Ti4N3 (space group Cmmm), substitutional tin impurity at the titanium site (5-fold site), substituted fraction x = 1/16 by PET-OMAD-S (machine-learned potential) => substitution energy 5.65 eV
Au3Ag7In2 (space group P3m1), substitutional zinc impurity at the silver site (site 1 of 7), substituted fraction x = 1/28 by DFT (r2SCAN) => lattice constant a 2.995 Å, lattice constant c 28.31 Å, mean distance from the doped site to its 12 nearest neighbours 2.965 Å, change in volume per atom -0.161 %
MgVO3 (space group Cmcm), substitutional selenium impurity at the oxygen site (2-fold site), substituted fraction x = 1/18 by DFT (LDA) => net spin moment of the cell 6 μB, largest spin moment on one atom 1.212 μB
MgSnN2, (100) film, about 9 Å thick ({10-10} on the underlying hexagonal axes) by HSE12 => electron affinity 4.04 eV
Hf3ZrSeTe7 (space group Cm) by vdW-DF (remark: doubtful: it includes the strain energy of another functional's geometry) => formation energy -0.91 eV/atom
PbCdI4 (space group C2/m), sheet, 2 layers by SCAN+rVV10 => calculated band gap 2.53 eV
BaSrPdAl (space group R3m), substitutional indium impurity at the aluminum site, substituted fraction x = 1/7 by r2SCAN+rVV10 => density of states within about 0.4 eV of the Fermi level 0.860 states/eV per atom
Ir8Co (space group I4/mmm) by MACE-MPA-0 (machine-learned potential) => shear modulus (Hill average) 215.7 GPa, Young's modulus (Hill average) 547.6 GPa, elastic constant C11 699.8 GPa, elastic constant C12 206.6 GPa, elastic constant C13 280.0 GPa, elastic constant C33 633.8 GPa
InGaBi2 (space group I-42d), (110) surface, 9.2 Å film by hybrid DFT (HSE06) => ionization energy 4.35 eV
SnSe (space group P21/m), sheet, 2 layers by EV93 (remark: doubtful: the cells may differ in a second way, such as a distortion that only some of them made, so their differences needn't come from the stated change) => hole mass (harmonic mean over directions) 0.264 m_e
2H-gallium monophosphide, substitutional aluminum impurity at the gallium site, substituted fraction x = 1/24 by hybrid DFT (HSE06) => calculated widest gap near the Fermi level 2.222 eV, calculated gap between filled and empty levels 2.222 eV; vs lab value: GaP (wurtzite, P63mc): band gap 2.13 eV (nanostructure, 4 K)
Ti5Ta3C4 (space group R3m), substitutional hafnium impurity at the titanium site (site 1 of 3), substituted fraction x = 1/20 by DFT-PBEsol => substitution energy 0.20 eV
ordered Fe3Si0.75Ge0.25 (space group Pm-3m) by DFT-PBEsol => formation energy -0.33 eV/atom
ZrTi2Nb6 (space group C2/m) by HSE12s+SOC => density of states within about 0.2 eV of the Fermi level 1.241 states/eV per atom
rock-salt SnTe (space group Fm-3m) by CAM-B3LYP => calculated widest gap near the Fermi level 2.523 eV, calculated gap between filled and empty levels 2.523 eV; vs lab value: band gap 0.18 eV
Cu2O (red copper oxide) (space group P43212), (101) face, t_film = 10.5 Å by r2SCAN+D3(BJ)-ATM (remark: doubtful: the cells may differ in a second way, such as a distortion that only some of them made, so their differences needn't come from the stated change) => electron affinity 4.60 eV; vs lab value: Cu2O (cuprite, Pn-3m): electron affinity 3.2 eV